First-principles data

When SnPb3O6 (R3) is calculated with DFT-PBEsol (remark: doubtful), the c-axis length is 19.54 Å.

When CaZnSn (P63mc) (under 1.5 GPa pressure) is calculated with DFT-HSE06, the softest optical mode frequency at q = 0 (negative if unstable) is 92.77 1/cm.

We ran PET-OMat-S (machine-learned potential) on ErSc3In2N6 (P3m1) and found that its formation energy is -1.18 eV/atom.

When TaZr2 (Cmmm) (with the lattice vectors of TaNb2) is calculated with DFT-r2SCAN, the average DOS within approximately ±0.2 eV of the Fermi level is 1.431 states/eV per atom, the ħω_p (directional average) is 6.867 eV and the orientation-averaged ρλ product is 5.314 10⁻¹⁶ Ω m².

We ran MACE-MPA-0 (machine-learned potential) on Mg2WPt3 (P4/mmm) and found that its incompressibility is 167 GPa.

We ran SevenNet-l3i5 (machine-learned potential) on Ti2S3 (Immm) and found that its V/N is 17.6 Å^3/atom.

When Ti3GaC (Cmcm) is calculated with DFT-HSE06, the average DOS within approximately ±0.2 eV of the Fermi level is 0.458 states/eV per atom, the modulus of rigidity (Hill average) is 123.9 GPa, the Hill Young's modulus E_H is 296.8 GPa, the Poisson's ratio (Voigt–Reuss–Hill average) is 0.198, the aggregate compressional wave velocity V_P is 7.815 km/s and the S-wave velocity of the polycrystalline material is 4.798 km/s.

When AgAlSiSe4 (I-4) (+2% uniaxial strain along [001]) is calculated with DFT-r2SCAN (remark: without LO-TO splitting), the highest phonon wavenumber at q = 0 (without LO–TO splitting) is 416 1/cm.

We ran rMS-RPBEl on orthorhombic OsB2 (under 1.5 GPa pressure) and found that its V/N is 9.1 Å^3/atom. In the lab, OsB2 (Pmmn) at ambient pressure shows a volume of 9.14 Å³/atom (diffraction).

When ZrNiSi2 (P4mm) is calculated with DFT-PBEsol, the formation energy is -0.60 eV/atom.

We ran PET-OMat-S (machine-learned potential) on In2Ga3BSb6 (Pmm2) (remark: metallic, and in good metals electrons carry most of the heat; the lattice part leaves out scattering by electrons, so may be too high) and found that its softest optical mode frequency at q = 0 (negative if unstable) is 32.03 1/cm, its average κ_L at room temperature is 6.523 W/(m K) and its average κ_L at room temperature (isotopically pure) is 6.598 W/(m K).

We ran N12 on ordered Ta1.5Nb0.5C (Pm) and found that its average DOS within approximately ±0.2 eV of the Fermi level is 0.259 states/eV per atom.

We ran OFR2 on PtPdNi2Si2 (P4mm) and found that its formation energy is -0.65 eV/atom.

When Sr2FeAuO6 (R-3) is calculated with DFT-HSE06 (remark: not the ground state), the net spin moment is 0.50 μ_B/atom.

We ran r2SCAN+D3(BJ) on RbYLuF7 (Amm2) and found that its average electron effective mass is 0.57 mₑ.

We ran QSGW on SrSc2HfO6 (R-3) and found that its calculated min. direct gap is 7.720 eV.

When ordered CdS0.2Se0.8 (R3m) is calculated with DFT-HSE06, the calculated bandgap energy is 1.52 eV.

When Al2Ir (C2/m) is calculated with AM05, the average DOS within approximately ±0.2 eV of the Fermi level is 0.380 states/eV per atom.

We ran PBEsol+DMFT on TiCoNiAl (F-43m) and found that its maximum dynamically screened moment of a d shell in the paramagnetic state is 0.408 μ_B, its max. d-shell μ_inst is 1.592 μ_B and its effective mass enhancement is 1.557.

When stibnite Sb2S3 (Pnma) (-1% uniaxial strain along [001]) is calculated with HSE06+D3, the calculated bandgap energy is 1.84 eV. In the lab, unstrained Sb2S3 (Pnma) shows a band gap of 1.68 eV.

When MgZn4SSe4 (R3m) is calculated with DFT-HSE06, the calculated min. direct gap is 2.518 eV.

When EuAgSn3 (I4mm) is calculated with HISS, the softest optical mode frequency at q = 0 (negative if unstable) is 39.93 1/cm.

When A15 Mo3Al is calculated with PET-OMAD-S (machine-learned potential), the formation energy is -0.24 eV/atom.

We ran DFT (LDA) on Si5C4Ge (I-4) and found that its V/N is 11.7 Å^3/atom.

When HfCuGa (P-6m2) is calculated with DFT-r2SCAN, the crystal density is 10.75 g/cm³, the mean nearest-neighbor separation is 2.544 Å, the a-axis length is 4.141 Å, the c-axis length is 6.485 Å and the average nearest-neighbor distance at the 3-coordinate Cu site is 2.430 Å.

We ran DFT (LDA) on TaRe (Pm-3m) and found that its formation energy is -0.40 eV/atom.

We ran LC-ωPBE on SrBaSSe (R3m) and found that its V/N is 31.4 Å^3/atom.

When IrRh2Zn (Cmmm) is calculated with DFT-PBEsol, the average DOS within approximately ±0.2 eV of the Fermi level is 0.863 states/eV per atom, the Fermi velocity averaged over the Fermi surface is 4.415 10⁵ m/s, the modulus of rigidity (Hill average) is 123.2 GPa, the Hill Young's modulus E_H is 320.6 GPa, the Poisson's ratio (Voigt–Reuss–Hill average) is 0.301 and the aggregate compressional wave velocity V_P is 5.525 km/s.

When Ga3AlN3P (P3m1) is calculated with DFT (LDA), the average DOS within approximately ±0.2 eV of the Fermi level is 0.057 states/eV per atom.

When ScTiFe2Re2 (Imm2) is calculated with DFT-r2SCAN (remark: doubtful), the crystal density is 10.44 g/cm³, the mean nearest-neighbor separation is 2.641 Å, the a-axis length is 4.966 Å, the cell length b is 5.042 Å, the c-axis length is 7.333 Å and the average distance from Fe to its 6 nearest neighbors is 2.526 Å.

We ran DFT-r2SCAN on YScAl2N4 (R3m) (-1.6% (10-10) biaxial strain) and found that its out-of-plane strain ε_⊥ for the (10-10) orientation is 1.142 %.

When Ni6SiAs (P4/mmm) is calculated with PET-OMat-S (machine-learned potential), the incompressibility is 203 GPa.